With MACE-MPA-0 (machine-learned potential), we obtain for tetragonal Nb-Ru-Co compound Nb2RuCo [P4/mmm] (remark: not the ground state) a bulk modulus K of 201 GPa.
Calculations on SrAl2HfO6 [Imm2] with HSE06@PBE yield a computed VBM–CBM gap of 5.95 eV.
Calculations on monoclinic ordered PtSi0.75Ge0.25 [Pm] with revTPSS (remark: doubtful: it includes the strain energy of another functional's geometry) yield a ΔH_f of -0.64 eV per atom.
With PBEsol, we obtain for Ag2AlBC2 [P-6m2] a mass density of 6.455 g cm⁻³, an avg. NN distance r_NN of 2.104 Å, an a of 3.108 Å, a lattice parameter c of 8.538 Å and an average distance from the Ag site to its 18 nearest neighbors of 2.895 Å.
With EAM (force field), we obtain for cubic Ti-Ag compound Ti3Ag [Pm-3m] a longitudinal sound speed in the polycrystalline material of 4.949 km/s, a transverse wave speed c_T in a polycrystalline solid of 2.310 km/s and a Debye temperature from elastic wave velocities of 295.5 K.
Calculations on rhombohedral scandium yttrium aluminum oxide ScY2AlO6 [R3] with PBE yield a bulk modulus K of 158 GPa.
With r²SCAN, we obtain for Pb4S3Se [Pmmm] (-2.4% biaxial strain in the (001) plane) an atomic volume of 26.6 Å³ per atom.
With r2SCAN+D3(BJ), we obtain for RbInH4 [I-4m2] (remark: doubtful: it includes the strain energy of another functional's geometry) a ΔH_f of -0.10 eV per atom.
Calculations on hexagonal Se2Si [P63/mmc] with PBEsol (remark: doubtful) yield a mean density of states in a window of roughly ±0.4 eV centred on E_F of 0.802 states/eV per atom.
With PBE, we obtain for Ge3SiO8 [Cmmm] an atomic volume of 9.3 Å³ per atom.
With PBE, we obtain for rhombohedral ordered K0.5Li0.5TaO3 [R3] (uniaxially strained by +3% along [0001]) a CBM effective mass of 0.74 mₑ.
Calculations on Sn3SiC4 [P-43m] (P-42m order) with PBEsol (remark: doubtful: it includes the strain energy of another functional's geometry) yield a configurational energy (P-43m ordering taken as zero) of 0.002 meV/atom.
With PBE, we obtain for FeCo7 [P4/mmm] a ΔH_f of 0.02 eV per atom.
With r²SCAN, we obtain for trigonal BGa2N4Y [P3m1] a CBM effective mass of 0.24 mₑ.
Calculations on tetragonal Ba-Sn compound Ba3Sn2 [P43212] (uniaxially strained by -1% along [001]) with PET-MAD-S 1.6 (machine-learned potential) yield a strain energy E_s of 0.598 meV/atom and a uniaxial stress σ (positive in tension) of -0.486 GPa.
With PBE, we obtain for InGaAlN3 [P3m1] (at 1.5 GPa) a computed min. direct gap of 0.833 eV.
Calculations on rhombohedral ordered Ga0.25Al0.75As0.75P0.25 [R3m] with r²SCAN yield a mass density of 3.797 g cm⁻³, an avg. NN distance r_NN of 2.422 Å, an a of 3.976 Å, a lattice parameter c of 38.94 Å and an average distance from the P site to its 4 nearest neighbors of 2.402 Å.
With PW91, we obtain for trigonal magnesium cadmium manganese oxide MgCdMnO3 [P3m1] (with the lattice vectors of MgCdZnO3) a mean density of states in a window of roughly ±0.4 eV centred on E_F of 0.092 states/eV per atom, an electron spin polarization in an energy window around E_F of 60.33 % and a largest local spin magnetic moment μ_spin of 4.454 μ_B.
With GFN1-xTB (tight binding), we obtain for orthorhombic ordered Hf0.25Zr0.25Ti0.5Se2 [C222] (under biaxial strain of -1.5% in the (010) plane) an atomic volume of 24.2 Å³ per atom.
With PBE0, we obtain for cubic tin arsenide Sn3As4 [P-43m] a computed min. direct gap of 1.744 eV.
Calculations on Pt3Fe [Pm-3m] (on the lattice of Ni3Fe) with LDA (VWN) yield a net magnetization of 0.68 μ_B/atom. Experimentally, unstrained Pt3Fe (disordered fcc, Fm-3m) has a saturation moment per atom of 1 μB (disordered by cold working, low temperature).
Calculations on PbSi3CGe3 [Pmm2] with LDA (remark: doubtful: it includes the strain energy of another functional's geometry) yield a ΔH_f of 0.29 eV per atom.
With PBE, we obtain for rhombohedral Pd-Cu-Sn compound Pd3Cu3Sn2 [R-3m] an atomic volume of 15.8 Å³ per atom.
With PBEsol, we obtain for monoclinic O4SiTi [P2] (remark: doubtful) a directionally averaged hole effective mass (harmonic mean) of 2.249 mₑ.
With LDA, we obtain for cubic AsB a Hill shear modulus of 135.4 GPa and a VRH-averaged elastic modulus E of 309.0 GPa. In the lab, AsB (F-43m) shows a shear modulus of 128 GPa (cubic) and a Young's modulus of 388 GPa (cubic, single crystal).
Calculations on tetragonal ordered Mn3Sn0.5Ge0.5C [P4/mmm] (under biaxial strain of -1.5% in the (001) plane) with PBEsol yield a mean density of states in a window of roughly ±0.2 eV centred on E_F of 0.699 states/eV per atom, an electron spin polarization in an energy window around E_F of -38.87 %, a largest local spin magnetic moment μ_spin of 1.044 μ_B, a strain energy E_s of 8.872 meV/atom and an average of the two in-plane principal stresses (tension taken as positive) of -9.013 GPa.
With PET-OMAD-S (machine-learned potential), we obtain for 39R-SiC [R3m] an atomic volume of 10.3 Å³ per atom. In experiments on SiC (P3m1), the volume is 10.35 Å³/atom (diffraction).
Calculations on tetragonal ordered Hf0.5Ti0.5O2 [P-4m2] with HSE06 yield a computed VBM–CBM gap of 3.89 eV. In experiments on Hf0.5Ti0.5O2 (orthorhombic, Pbcn), the optical gap is 3.42 eV (film, annealed, indirect allowed transition, XPS Hf:Ti 0.38:0.62, optical absorption).
With LDA, we obtain for trigonal BInN2 [P3m1] (remark: doubtful) a mean clamped-ion dielectric constant of 7.676 and an orientationally averaged refractive index in the long-wavelength limit of 2.771.
With PBE, we obtain for Sn2GeSiO8 [Pmmm] (+1.6% uniaxial strain along [100], other dimensions held) an avg. NN distance r_NN of 1.946 Å, a minimum distance from Si to its nearest neighbors of 1.915 Å and a d_max from Si to its first coordination shell of 1.959 Å.
With PBE, we obtain for WC-type NNb an atomic volume of 10.9 Å³ per atom. Measurements on NNb (P-6m2) find a volume of 10.44 Å³/atom (diffraction).
With optB88-vdW, we obtain for trigonal Se (under biaxial strain of -1.2% in the (0001) plane) a strain energy E_s of 0.800 meV/atom and an average of the two in-plane principal stresses (tension taken as positive) of -0.403 GPa.